Relaxed structures from a DFT study of Li on Ge's site in GeSe2 (I-42d)

They can include metastable forms and reference structures, such as a clean host or a free molecule. Learned potentials proposed many of the starting structures, and made any amorphous part.

A periodic cell (Ge15LiSe32, charge +2, net moment 1 μB), relaxed in r2SCAN+rVV10 with forces of up to 0.16 eV/Å left:
48
Lattice="-11.5864 0 0 0 -11.5864 0 -5.7932 -5.7932 9.6418" pbc="T T T"
Se -7.291 -7.116 0.96
Se -4.334 -4.357 0.973
Se -7.229 -1.466 1.031
Se -1.303 -7.437 1.119
Se -4.479 -10.158 1.171
Se -10.165 -4.38 1.194
Se -1.486 -1.668 1.449
Li -10.401 -12.128 1.515
Se -9.636 -9.64 1.593
Ge -5.914 -8.575 2.157
Ge -5.741 -2.922 2.194
Ge -11.723 -3.214 2.549
Ge -11.498 -8.457 2.714
Se -7.898 -9.892 3.208
Se -4.057 -13.139 3.276
Se -4.503 -7.264 3.524
Se -7.149 -4.334 3.477
Se -12.999 -10.039 3.659
Se -10.287 -13.301 3.792
Se -13.024 -4.68 3.849
Se -10.374 -6.901 4.078
Ge -3.072 -8.721 4.768
Ge -2.867 -3.039 4.758
Ge -8.469 -2.884 4.796
Ge -8.941 -8.476 5.036
Se -7.093 -12.836 5.79
Se -13.093 -13.071 5.918
Se -4.483 -10.25 5.869
Se -4.522 -4.225 5.927
Se -7.132 -7.406 6.039
Se -10.188 -10.168 6.07
Se -13.415 -7.316 6.229
Se -9.722 -4.284 6.26
Ge -14.572 -11.651 7.098
Ge -8.605 -11.587 7.15
Ge -14.783 -5.679 7.24
Ge -8.358 -5.847 7.364
Se -13.133 -15.907 8.31
Se -10.097 -13.058 8.272
Se -13.118 -10.163 8.254
Se -15.974 -13.087 8.35
Se -10.023 -7.184 8.438
Se -7.23 -10.175 8.45
Se -16.566 -6.661 8.598
Se -6.567 -16.459 8.656
Ge -11.567 -11.559 9.392
Ge -11.635 -5.764 9.456
Ge -17.347 -11.631 9.592

A periodic cell (Ge15LiSe32, charge -2, net moment 1 μB), relaxed in r2SCAN+rVV10:
48
Lattice="-11.5864 0 0 0 -11.5864 0 -5.7932 -5.7932 9.6418" pbc="T T T"
Ge -5.785 -0.025 0.006
Li -11.594 -11.57 0.391
Se -7.213 -7.291 1.141
Se -4.339 -10.188 1.249
Se -10.01 -9.904 1.2
Se -1.412 -7.223 1.234
Se -10.186 -4.373 1.234
Se -4.35 -4.34 1.176
Se -1.565 -1.698 1.188
Se -7.228 -1.46 1.236
Ge -5.764 -8.679 2.413
Ge -11.443 -8.648 2.394
Ge -11.728 -2.961 2.416
Ge -5.799 -2.93 2.427
Se -10.178 -13.096 3.532
Se -12.996 -10.087 3.556
Se -4.304 -7.238 3.599
Se -7.257 -4.369 3.616
Se -4.334 -13.132 3.676
Se -7.208 -10.052 3.686
Se -10.226 -7.139 3.798
Se -12.971 -4.473 3.802
Ge -14.45 -8.71 4.798
Ge -8.729 -2.897 4.792
Ge -8.691 -8.585 4.851
Ge -14.484 -3.021 4.892
Se -7.256 -13.008 5.938
Se -13.052 -13.081 6.039
Se -4.329 -10.178 5.96
Se -10.111 -10.138 5.977
Se -10.107 -4.352 6.041
Se -13.084 -7.263 6.062
Se -7.239 -7.258 6.152
Se -4.361 -4.374 6.16
Ge -14.495 -11.608 7.21
Ge -8.674 -11.58 7.183
Ge -8.587 -5.663 7.33
Ge -14.603 -5.948 7.367
Se -13.062 -16.031 8.435
Se -15.924 -13.043 8.435
Se -10.101 -13.028 8.417
Se -13.046 -10.166 8.428
Se -7.229 -10.153 8.394
Se -10.091 -7.185 8.428
Se -7.08 -15.952 8.452
Se -16.015 -7.286 8.551
Ge -11.573 -11.599 9.615
Ge -5.797 -11.593 9.636

A periodic cell (Ge15LiSe32, charge +3), relaxed in HSE06 with forces of up to 0.13 eV/Å left:
48
Lattice="-11.5864 0 0 0 -11.5864 0 -5.7932 -5.7932 9.6418" pbc="T T T"
Se -7.308 -7.138 0.898
Se -4.303 -4.414 0.945
Se -7.103 -1.482 1.016
Se -4.46 -10.14 1.136
Se -1.328 -7.42 1.1
Se -10.389 -4.173 1.202
Li -9.662 -12.301 1.41
Se -9.617 -9.662 1.572
Se -2.029 -1.794 1.661
Ge -5.929 -8.581 2.105
Ge -5.684 -2.988 2.161
Ge -11.478 -8.446 2.652
Ge -11.895 -3.166 2.701
Se -3.773 -13.277 3.238
Se -7.894 -9.863 3.175
Se -4.537 -7.307 3.516
Se -7.123 -4.268 3.513
Se -12.961 -10.016 3.631
Se -10.367 -13.202 3.728
Se -10.351 -6.877 3.976
Se -12.963 -4.719 4.079
Ge -3.073 -8.748 4.72
Ge -8.544 -14.415 4.759
Ge -8.942 -8.446 4.965
Ge -14.361 -3.123 5.036
Se -7.182 -12.767 5.728
Se -4.458 -10.314 5.796
Se -13.055 -13.05 6.04
Se -10.21 -10.102 6.015
Se -7.118 -7.39 5.958
Se -4.56 -4.204 6.079
Se -13.441 -7.327 6.184
Se -9.704 -4.274 6.249
Ge -14.574 -11.598 7.137
Ge -8.65 -11.507 7.115
Ge -8.322 -5.867 7.315
Ge -14.83 -5.77 7.283
Se -10.105 -13 8.222
Se -13.109 -10.112 8.254
Se -10.035 -7.171 8.344
Se -13.217 -15.976 8.368
Se -15.99 -12.982 8.409
Se -7.25 -10.11 8.396
Se -16.578 -6.773 8.642
Se -6.573 -16.622 8.761
Ge -11.598 -11.553 9.364
Ge -11.579 -5.742 9.411
Ge -5.847 -11.564 9.602

A periodic cell (Ge15LiSe32, charge +2, net moment 1 μB), relaxed in HSE06 with forces of up to 0.12 eV/Å left:
48
Lattice="-11.5864 0 0 0 -11.5864 0 -5.7932 -5.7932 9.6418" pbc="T T T"
Se -4.319 -4.409 0.933
Se -7.264 -7.2 0.95
Se -4.388 -10.108 1.084
Se -7.094 -1.444 1.055
Se -1.445 -7.276 1.16
Se -10.417 -4.142 1.186
Se -9.912 -9.696 1.334
Li -9.676 -12.212 1.464
Se -2.045 -1.791 1.697
Ge -5.867 -8.62 2.193
Ge -5.7 -2.995 2.163
Ge -11.538 -8.505 2.532
Ge -11.895 -3.156 2.721
Se -3.797 -13.289 3.264
Se -7.564 -9.942 3.276
Se -4.448 -7.258 3.498
Se -7.137 -4.284 3.507
Se -13.021 -10.009 3.625
Se -10.363 -13.2 3.751
Se -10.33 -6.979 3.871
Se -12.943 -4.706 4.121
Ge -3.063 -8.714 4.747
Ge -8.557 -14.445 4.778
Ge -8.799 -8.514 4.772
Ge -14.365 -3.12 5.066
Se -7.168 -12.852 5.792
Se -4.481 -10.248 5.837
Se -10.135 -10.091 5.906
Se -7.113 -7.354 5.917
Se -13.09 -13.02 6.061
Se -4.559 -4.207 6.109
Se -13.422 -7.31 6.224
Se -9.733 -4.309 6.24
Ge -8.656 -11.503 7.079
Ge -14.603 -11.55 7.158
Ge -8.335 -5.896 7.301
Ge -14.831 -5.774 7.322
Se -10.107 -12.99 8.209
Se -13.088 -10.108 8.264
Se -10.076 -7.184 8.312
Se -13.239 -15.974 8.431
Se -7.253 -10.099 8.353
Se -15.981 -12.952 8.451
Se -16.59 -6.796 8.646
Se -6.594 -16.652 8.782
Ge -11.616 -11.586 9.382
Ge -11.554 -5.722 9.433
Ge -5.89 -11.549 9.61

A periodic cell (Ge15LiSe32, charge +1), relaxed in HSE06 with forces of up to 0.14 eV/Å left:
48
Lattice="-11.5864 0 0 0 -11.5864 0 -5.7932 -5.7932 9.6418" pbc="T T T"
Se -4.282 -10.121 0.934
Se -7.174 -7.301 1
Se -4.274 -4.485 0.98
Se -10.303 -4.133 1.107
Se -7.065 -1.414 1.175
Se -1.438 -7.146 1.278
Se -10.49 -10.283 1.383
Li -1.335 -11.039 1.482
Se -1.976 -1.966 1.621
Ge -5.656 -3.007 2.144
Ge -5.735 -8.717 2.215
Ge -11.459 -8.536 2.434
Ge -11.691 -3.141 2.714
Se -3.689 -13.31 3.222
Se -7.233 -10.135 3.34
Se -4.345 -7.298 3.489
Se -10.189 -13.142 3.643
Se -10.05 -7.08 3.629
Se -7.042 -4.276 3.554
Se -12.9 -9.905 3.817
Se -12.816 -4.687 4.081
Ge -8.625 -8.68 4.596
Ge -8.557 -2.88 4.776
Ge -3.084 -8.744 4.852
Ge -14.237 -3.114 5.046
Se -10.027 -10.146 5.821
Se -7.094 -7.412 5.844
Se -7.111 -12.981 5.891
Se -4.467 -10.368 5.874
Se -4.464 -4.185 6.039
Se -12.99 -13.019 6.082
Se -9.809 -4.359 6.131
Se -13.46 -7.33 6.322
Ge -8.584 -11.524 7.066
Ge -8.413 -5.974 7.141
Ge -14.552 -11.616 7.207
Ge -14.85 -5.749 7.375
Se -10.032 -12.996 8.221
Se -10.114 -7.27 8.222
Se -13.04 -10.166 8.312
Se -7.174 -10.124 8.335
Se -13.207 -16.007 8.479
Se -15.921 -13.021 8.526
Se -16.686 -6.76 8.541
Se -6.689 -16.6 8.552
Ge -11.569 -11.655 9.42
Ge -11.529 -5.81 9.428
Ge -5.835 -11.567 9.633

A periodic cell (Ge15LiSe32, net moment 1 μB), relaxed in HSE06:
48
Lattice="-11.5864 0 0 0 -11.5864 0 -5.7932 -5.7932 9.6418" pbc="T T T"
Se -4.305 -10.152 0.992
Se -7.166 -7.298 1.024
Se -4.298 -4.426 1.016
Se -10.203 -4.288 1.148
Se -7.127 -1.461 1.118
Se -1.428 -7.185 1.261
Se -10.439 -10.249 1.399
Se -1.74 -1.944 1.387
Li -1.247 -11.091 1.51
Ge -5.734 -8.712 2.248
Ge -5.699 -2.975 2.228
Ge -11.452 -8.534 2.457
Ge -11.66 -3.088 2.571
Se -4.019 -13.225 3.333
Se -7.223 -10.126 3.39
Se -4.333 -7.282 3.501
Se -7.145 -4.33 3.507
Se -10.143 -13.152 3.597
Se -10.066 -7.086 3.697
Se -12.895 -9.908 3.832
Se -12.833 -4.576 3.995
Ge -8.633 -8.688 4.649
Ge -8.576 -2.908 4.764
Ge -3.058 -8.715 4.871
Ge -14.378 -3.039 4.86
Se -7.116 -13.03 5.899
Se -10.026 -10.177 5.855
Se -7.097 -7.425 5.898
Se -13.063 -13.033 5.992
Se -4.462 -10.272 5.957
Se -4.468 -4.225 5.986
Se -9.822 -4.365 6.153
Se -13.412 -7.304 6.317
Ge -8.587 -11.587 7.078
Ge -14.543 -11.625 7.186
Ge -8.395 -5.942 7.179
Ge -14.822 -5.718 7.342
Se -10.072 -13.023 8.234
Se -13.037 -10.191 8.323
Se -10.071 -7.249 8.281
Se -13.162 -15.992 8.446
Se -7.194 -10.181 8.352
Se -15.921 -13.047 8.476
Se -16.643 -6.724 8.55
Se -6.645 -16.565 8.559
Ge -11.549 -11.638 9.46
Ge -11.551 -5.826 9.461
Ge -5.806 -11.601 9.635

A periodic cell (Ge15LiSe32, charge -1), relaxed in HSE06:
48
Lattice="-11.5864 0 0 0 -11.5864 0 -5.7932 -5.7932 9.6418" pbc="T T T"
Ge -11.56 -5.774 0.098
Ge -5.8 -5.803 0.07
Se -0.846 -0.757 1.033
Se -10.651 -10.788 1.13
Se -4.395 -10.122 1.226
Se -1.375 -7.341 1.207
Se -10.14 -4.24 1.213
Se -7.234 -1.44 1.183
Se -7.247 -7.251 1.262
Se -4.369 -4.347 1.261
Ge -11.458 -2.565 2.312
Ge -11.66 -8.961 2.379
Ge -5.778 -2.828 2.416
Ge -5.842 -8.742 2.462
Se -10.113 -7.513 3.425
Se -13 -4.017 3.361
Se -4.342 -12.93 3.568
Se -13.202 -10.203 3.641
Se -9.937 -12.961 3.662
Se -7.265 -10.196 3.663
Se -4.411 -7.294 3.663
Se -7.141 -4.271 3.683
Ge -2.859 -14.344 4.742
Ge -14.484 -8.661 4.871
Ge -8.691 -8.749 4.862
Ge -8.7 -2.948 4.876
Se -12.845 -7.21 5.736
Se -10.203 -4.506 5.763
Se -4.106 -4.437 5.83
Se -7.296 -13.083 6.117
Se -13.011 -13.019 6.066
Se -10.136 -10.147 6.117
Se -4.305 -10.132 6.105
Se -7.32 -7.251 6.053
Ge -14.254 -5.901 7.098
Ge -8.766 -5.732 7.229
Ge -14.45 -11.577 7.268
Ge -8.703 -11.605 7.308
Li -5.318 -16.421 8.197
Se -15.83 -7.077 8.185
Se -12.944 -15.948 8.352
Se -10.179 -7.234 8.421
Se -7.632 -15.861 8.532
Se -15.9 -12.981 8.509
Se -13.017 -10.159 8.492
Se -7.216 -10.178 8.493
Se -10.112 -13.029 8.554
Ge -11.579 -5.788 9.626

A periodic cell (Ge15LiSe32, charge -2, net moment 1 μB), relaxed in HSE06 with forces of up to 0.15 eV/Å left:
48
Lattice="-11.5864 0 0 0 -11.5864 0 -5.7932 -5.7932 9.6418" pbc="T T T"
Ge -5.789 -11.589 0.016
Ge -0.022 -5.805 -0.001
Se -7.223 -7.266 1.207
Se -1.395 -7.299 1.195
Se -4.4 -4.357 1.21
Se -10.236 -4.302 1.18
Se -7.224 -1.462 1.212
Se -1.248 -1.122 1.23
Se -10.405 -10.502 1.285
Se -4.382 -10.15 1.265
Ge -11.548 -8.824 2.349
Ge -11.673 -2.761 2.317
Ge -5.808 -2.891 2.432
Ge -5.813 -8.708 2.45
Se -10.092 -13.068 3.549
Se -10.136 -7.325 3.529
Se -13.056 -4.264 3.523
Se -4.362 -13.071 3.649
Se -13.103 -10.099 3.606
Se -7.222 -4.326 3.65
Se -7.263 -10.12 3.661
Se -4.39 -7.266 3.657
Ge -14.458 -8.653 4.845
Ge -8.71 -8.666 4.836
Ge -8.767 -2.941 4.802
Ge -2.908 -2.93 4.827
Se -12.948 -7.158 5.828
Se -10.238 -4.446 5.817
Se -13.055 -13.062 6.027
Se -7.354 -13.016 5.963
Se -4.299 -10.17 5.996
Se -10.161 -10.114 6.036
Se -7.347 -7.208 6.069
Se -4.247 -4.399 6.076
Ge -14.487 -11.613 7.218
Ge -8.736 -11.579 7.216
Ge -14.397 -5.921 7.244
Ge -8.758 -5.647 7.239
Se -12.991 -15.977 8.42
Se -7.483 -15.786 8.379
Se -15.96 -13.022 8.418
Se -7.254 -10.177 8.415
Se -15.672 -7.346 8.406
Se -10.133 -7.183 8.447
Se -10.127 -13.021 8.467
Se -13.072 -10.182 8.457
Li -5.794 -5.77 9.027
Ge -11.605 -11.602 9.64

A periodic cell (Ge15LiSe32, charge -3), relaxed in HSE06:
48
Lattice="-11.5864 0 0 0 -11.5864 0 -5.7932 -5.7932 9.6418" pbc="T T T"
Li -11.574 -11.579 0.01
Ge -11.594 -5.8 0.016
Se -10.046 -9.998 1.144
Se -1.552 -1.554 1.13
Se -4.378 -10.159 1.236
Se -7.217 -7.275 1.173
Se -4.37 -4.328 1.174
Se -7.208 -1.453 1.201
Se -1.374 -7.23 1.271
Se -10.231 -4.355 1.256
Ge -11.779 -2.86 2.332
Ge -11.415 -8.711 2.356
Ge -5.802 -8.705 2.427
Ge -5.789 -2.889 2.416
Se -10.17 -13.068 3.467
Se -12.999 -10.098 3.512
Se -4.33 -7.274 3.59
Se -7.256 -4.313 3.59
Se -4.37 -13.108 3.702
Se -7.235 -10.072 3.703
Se -10.181 -7.209 3.75
Se -12.994 -4.361 3.74
Ge -8.778 -2.882 4.739
Ge -14.404 -8.695 4.76
Ge -8.685 -8.608 4.882
Ge -14.501 -2.981 4.881
Se -7.321 -13.02 5.924
Se -4.276 -10.147 5.942
Se -13.009 -7.197 5.892
Se -10.149 -4.381 5.901
Se -13.081 -13.043 6.039
Se -10.105 -10.129 6.045
Se -7.28 -7.221 6.144
Se -4.302 -4.38 6.155
Ge -14.502 -11.58 7.223
Ge -8.684 -11.602 7.217
Ge -14.5 -5.966 7.301
Ge -8.643 -5.604 7.295
Se -13.009 -16.003 8.37
Se -15.935 -13.012 8.425
Se -7.234 -10.176 8.408
Se -10.132 -7.153 8.374
Se -7.323 -15.823 8.472
Se -10.108 -13.025 8.47
Se -13.059 -10.159 8.457
Se -15.791 -7.329 8.515
Ge -11.589 -11.591 9.633
Ge -11.581 -5.794 9.614

A periodic cell (Ge15LiSe32, charge -2, net moment 1 μB), relaxed in HSE06:
48
Lattice="-11.5864 0 0 0 -11.5864 0 -5.7932 -5.7932 9.6418" pbc="T T T"
Ge -11.573 -5.75 0.007
Ge -5.822 -5.795 0.021
Ge -5.827 -0.017 0.007
Se -1.552 -1.408 1.063
Se -9.967 -9.973 1.155
Se -7.25 -7.291 1.171
Se -1.344 -7.213 1.237
Se -4.399 -4.351 1.239
Se -10.219 -4.263 1.226
Se -7.248 -1.474 1.22
Se -4.4 -10.183 1.253
Ge -11.389 -8.693 2.328
Ge -11.728 -2.744 2.3
Ge -5.812 -8.701 2.425
Ge -5.815 -2.887 2.447
Se -10.142 -13.022 3.537
Se -12.973 -10.081 3.471
Se -4.325 -7.274 3.569
Se -13.021 -4.263 3.613
Se -7.268 -4.322 3.634
Se -4.386 -13.071 3.685
Se -7.209 -10.084 3.727
Se -10.146 -7.206 3.726
Ge -14.372 -8.677 4.723
Ge -8.785 -2.909 4.79
Ge -8.683 -8.631 4.867
Ge -14.505 -2.929 4.864
Se -12.964 -7.124 5.782
Se -4.236 -10.141 5.899
Se -13.054 -13.046 6.035
Se -10.1 -10.152 6.028
Se -10.17 -4.377 6.001
Se -7.325 -13.149 6.088
Se -7.273 -7.232 6.136
Se -4.284 -4.385 6.105
Ge -14.465 -11.554 7.201
Ge -8.689 -11.598 7.247
Ge -14.453 -5.962 7.232
Ge -8.71 -5.739 7.297
Se -13.005 -16.016 8.366
Se -15.918 -12.96 8.416
Se -7.228 -10.152 8.397
Se -15.701 -7.413 8.402
Se -10.173 -7.226 8.438
Se -10.128 -13.003 8.489
Se -13.043 -10.14 8.461
Se -7.387 -16.094 8.721
Li -17.061 -5.813 9.568

A periodic cell (Ge15LiSe32, charge +1, net moment 2 μB), relaxed in HSE06:
48
Lattice="-11.5864 0 0 0 -11.5864 0 -5.7932 -5.7932 9.6418" pbc="T T T"
Se -7.253 -7.18 0.992
Se -4.33 -4.361 0.985
Se -4.427 -10.132 1.131
Se -1.408 -7.292 1.146
Se -7.185 -1.449 1.095
Se -10.205 -4.335 1.191
Se -9.892 -9.679 1.392
Li -10.626 -12.045 1.524
Se -1.512 -1.693 1.471
Ge -5.882 -8.627 2.233
Ge -5.71 -2.92 2.217
Ge -11.532 -8.488 2.567
Ge -11.732 -3.209 2.593
Se -4.009 -13.176 3.295
Se -7.586 -9.949 3.316
Se -4.453 -7.262 3.529
Se -7.14 -4.3 3.496
Se -13.027 -10.005 3.627
Se -10.293 -13.287 3.787
Se -12.988 -4.656 3.943
Se -10.366 -7 3.981
Ge -3.047 -8.703 4.777
Ge -8.821 -8.546 4.837
Ge -14.436 -3.029 4.823
Ge -8.501 -2.891 4.811
Se -7.114 -12.909 5.872
Se -4.455 -10.224 5.889
Se -13.091 -13.043 5.954
Se -10.123 -10.16 5.956
Se -7.141 -7.39 5.984
Se -4.508 -4.217 5.982
Se -13.399 -7.3 6.241
Se -9.761 -4.309 6.239
Ge -14.559 -11.603 7.12
Ge -8.623 -11.564 7.124
Ge -8.375 -5.88 7.309
Ge -14.798 -5.71 7.273
Se -10.099 -13.015 8.271
Se -13.077 -10.156 8.271
Se -13.172 -15.965 8.384
Se -15.958 -13.014 8.386
Se -7.225 -10.151 8.393
Se -10.037 -7.179 8.413
Se -6.59 -16.517 8.633
Se -16.608 -6.698 8.581
Ge -11.58 -11.575 9.432
Ge -11.602 -5.768 9.497
Ge -5.805 -11.595 9.606

A periodic cell (Ge15LiSe32, charge +3), relaxed in DD-RSH-CAM:
48
Lattice="-11.5864 0 0 0 -11.5864 0 -5.7932 -5.7932 9.6418" pbc="T T T"
Se -7.302 -7.136 0.908
Se -4.312 -4.422 0.946
Se -7.096 -1.481 1.022
Se -4.462 -10.136 1.14
Se -1.33 -7.42 1.098
Se -10.386 -4.178 1.2
Li -9.66 -12.304 1.41
Se -9.631 -9.668 1.576
Se -2.028 -1.794 1.662
Ge -5.925 -8.578 2.112
Ge -5.683 -2.994 2.163
Ge -11.484 -8.44 2.651
Ge -11.891 -3.167 2.692
Se -3.778 -13.265 3.236
Se -7.895 -9.863 3.173
Se -4.521 -7.309 3.509
Se -7.128 -4.264 3.508
Se -12.967 -10.011 3.62
Se -10.362 -13.212 3.726
Se -10.346 -6.883 3.976
Se -12.95 -4.711 4.079
Ge -3.071 -8.75 4.72
Ge -8.54 -14.416 4.761
Ge -8.938 -8.445 4.967
Ge -14.364 -3.126 5.027
Se -7.179 -12.769 5.726
Se -4.46 -10.313 5.792
Se -13.069 -13.055 6.039
Se -10.202 -10.099 6.015
Se -7.13 -7.392 5.973
Se -4.553 -4.197 6.084
Se -13.452 -7.323 6.187
Se -9.702 -4.272 6.247
Ge -14.576 -11.592 7.132
Ge -8.649 -11.512 7.109
Ge -8.32 -5.856 7.319
Ge -14.839 -5.772 7.285
Se -10.102 -12.994 8.225
Se -13.11 -10.119 8.252
Se -10.036 -7.159 8.338
Se -13.21 -15.993 8.357
Se -15.985 -12.975 8.407
Se -7.251 -10.127 8.398
Se -16.587 -6.766 8.648
Se -6.575 -16.614 8.769
Ge -11.601 -11.557 9.365
Ge -11.575 -5.741 9.416
Ge -5.844 -11.569 9.605

A periodic cell (Ge15LiSe32, charge +2, net moment 1 μB), relaxed in DD-RSH-CAM with forces of up to 0.12 eV/Å left:
48
Lattice="-11.5864 0 0 0 -11.5864 0 -5.7932 -5.7932 9.6418" pbc="T T T"
Se -7.256 -7.202 0.948
Se -4.326 -4.408 0.931
Se -4.396 -10.108 1.084
Se -7.092 -1.442 1.056
Se -1.439 -7.273 1.159
Se -10.423 -4.144 1.185
Se -9.919 -9.697 1.338
Li -9.678 -12.21 1.464
Se -2.048 -1.8 1.706
Ge -5.867 -8.619 2.197
Ge -5.699 -2.992 2.161
Ge -11.543 -8.505 2.535
Ge -11.893 -3.157 2.722
Se -3.796 -13.294 3.265
Se -7.56 -9.941 3.278
Se -4.449 -7.259 3.501
Se -7.131 -4.277 3.51
Se -13.021 -10.011 3.626
Se -10.361 -13.203 3.748
Se -10.33 -6.985 3.871
Se -12.939 -4.702 4.122
Ge -3.062 -8.714 4.744
Ge -8.558 -14.445 4.777
Ge -8.796 -8.515 4.77
Ge -14.365 -3.12 5.064
Se -7.177 -12.851 5.793
Se -4.472 -10.249 5.836
Se -10.128 -10.089 5.904
Se -7.118 -7.354 5.92
Se -13.097 -13.021 6.061
Se -4.556 -4.206 6.107
Se -13.432 -7.31 6.225
Se -9.729 -4.309 6.238
Ge -8.659 -11.501 7.082
Ge -14.602 -11.55 7.162
Ge -8.335 -5.896 7.299
Ge -14.832 -5.77 7.322
Se -10.105 -12.989 8.209
Se -13.087 -10.111 8.265
Se -10.073 -7.181 8.315
Se -13.24 -15.979 8.434
Se -7.255 -10.101 8.353
Se -15.979 -12.951 8.451
Se -16.59 -6.787 8.646
Se -6.593 -16.654 8.774
Ge -11.615 -11.588 9.378
Ge -11.553 -5.724 9.431
Ge -5.889 -11.548 9.605

A periodic cell (Ge15LiSe32, charge +1), relaxed in DD-RSH-CAM:
48
Lattice="-11.5864 0 0 0 -11.5864 0 -5.7932 -5.7932 9.6418" pbc="T T T"
Se -4.295 -10.119 0.938
Se -7.162 -7.298 1.008
Se -4.286 -4.486 0.972
Se -10.317 -4.13 1.107
Se -7.051 -1.425 1.171
Se -1.43 -7.147 1.27
Se -10.498 -10.283 1.384
Li -1.338 -11.03 1.473
Se -1.969 -1.961 1.616
Ge -5.731 -8.712 2.226
Ge -5.648 -3.009 2.151
Ge -11.46 -8.535 2.433
Ge -11.69 -3.141 2.72
Se -3.681 -13.299 3.227
Se -7.231 -10.131 3.341
Se -4.348 -7.289 3.496
Se -7.041 -4.277 3.547
Se -10.188 -13.144 3.642
Se -10.049 -7.087 3.626
Se -12.905 -9.899 3.813
Se -12.812 -4.688 4.085
Ge -8.625 -8.681 4.595
Ge -3.089 -8.742 4.847
Ge -8.553 -2.881 4.766
Ge -14.236 -3.12 5.045
Se -10.018 -10.145 5.824
Se -7.123 -12.98 5.888
Se -4.463 -10.364 5.878
Se -7.102 -7.422 5.851
Se -4.457 -4.181 6.045
Se -13.008 -13.019 6.081
Se -9.797 -4.357 6.121
Se -13.474 -7.33 6.321
Ge -8.587 -11.526 7.072
Ge -8.418 -5.975 7.137
Ge -14.552 -11.611 7.212
Ge -14.849 -5.745 7.38
Se -10.03 -13 8.221
Se -10.111 -7.274 8.226
Se -13.04 -10.169 8.321
Se -7.181 -10.127 8.343
Se -6.69 -16.61 8.543
Se -13.202 -16.012 8.485
Se -15.917 -13.019 8.525
Se -16.684 -6.758 8.536
Ge -11.568 -11.662 9.415
Ge -11.524 -5.814 9.425
Ge -5.832 -11.569 9.627

A periodic cell (Ge15LiSe32, net moment 1 μB), relaxed in DD-RSH-CAM:
48
Lattice="-11.5864 0 0 0 -11.5864 0 -5.7932 -5.7932 9.6418" pbc="T T T"
Se -4.316 -10.152 0.996
Se -7.157 -7.298 1.024
Se -4.306 -4.425 1.017
Se -7.118 -1.46 1.115
Se -10.209 -4.289 1.15
Se -1.423 -7.181 1.264
Se -10.442 -10.249 1.404
Se -1.735 -1.94 1.388
Li -1.249 -11.087 1.503
Ge -5.698 -2.974 2.23
Ge -5.735 -8.712 2.255
Ge -11.453 -8.535 2.458
Ge -11.66 -3.088 2.573
Se -4.019 -13.23 3.334
Se -7.222 -10.128 3.39
Se -4.331 -7.285 3.504
Se -7.142 -4.328 3.509
Se -10.143 -13.16 3.6
Se -10.067 -7.092 3.697
Se -12.896 -9.907 3.828
Se -12.832 -4.572 3.995
Ge -8.632 -8.69 4.644
Ge -8.573 -2.908 4.763
Ge -3.056 -8.718 4.868
Ge -14.377 -3.038 4.858
Se -7.122 -13.025 5.899
Se -10.019 -10.176 5.853
Se -7.108 -7.428 5.902
Se -13.069 -13.033 5.994
Se -4.458 -10.272 5.954
Se -4.461 -4.223 5.987
Se -9.813 -4.365 6.152
Se -13.424 -7.304 6.317
Ge -8.589 -11.586 7.08
Ge -14.543 -11.622 7.185
Ge -8.398 -5.945 7.181
Ge -14.823 -5.715 7.343
Se -10.071 -13.02 8.235
Se -13.037 -10.195 8.323
Se -10.067 -7.252 8.286
Se -13.162 -15.994 8.447
Se -7.194 -10.187 8.354
Se -15.919 -13.041 8.474
Se -16.648 -6.717 8.541
Se -6.646 -16.572 8.552
Ge -11.548 -11.637 9.458
Ge -11.549 -5.825 9.457
Ge -5.805 -11.602 9.634

A periodic cell (Ge15LiSe32, charge -1), relaxed in DD-RSH-CAM:
48
Lattice="-11.5864 0 0 0 -11.5864 0 -5.7932 -5.7932 9.6418" pbc="T T T"
Ge -11.559 -5.775 0.093
Ge -5.799 -5.802 0.063
Se -0.84 -0.763 1.045
Se -10.66 -10.789 1.134
Se -4.404 -10.124 1.226
Se -1.364 -7.342 1.206
Se -10.149 -4.238 1.209
Se -7.222 -1.438 1.182
Se -7.233 -7.251 1.263
Se -4.382 -4.345 1.263
Ge -11.454 -2.565 2.318
Ge -11.663 -8.965 2.384
Ge -5.779 -2.826 2.423
Ge -5.839 -8.742 2.468
Se -10.115 -7.515 3.421
Se -13 -4.015 3.358
Se -4.342 -12.93 3.572
Se -13.204 -10.205 3.642
Se -9.936 -12.96 3.662
Se -7.261 -10.196 3.665
Se -4.41 -7.292 3.664
Se -7.141 -4.274 3.682
Ge -2.86 -14.345 4.738
Ge -14.485 -8.66 4.866
Ge -8.692 -8.75 4.854
Ge -8.696 -2.947 4.871
Se -12.854 -7.21 5.736
Se -10.195 -4.505 5.758
Se -4.1 -4.434 5.833
Se -7.307 -13.079 6.115
Se -13.023 -13.02 6.068
Se -10.125 -10.147 6.117
Se -4.293 -10.132 6.106
Se -7.333 -7.25 6.051
Ge -14.254 -5.9 7.1
Ge -8.768 -5.731 7.231
Ge -14.449 -11.577 7.276
Ge -8.703 -11.605 7.315
Li -5.32 -16.418 8.197
Se -15.832 -7.073 8.18
Se -12.943 -15.949 8.349
Se -10.178 -7.236 8.419
Se -7.631 -15.863 8.527
Se -15.898 -12.983 8.511
Se -13.016 -10.157 8.492
Se -7.217 -10.178 8.495
Se -10.114 -13.031 8.552
Ge -11.577 -5.788 9.618
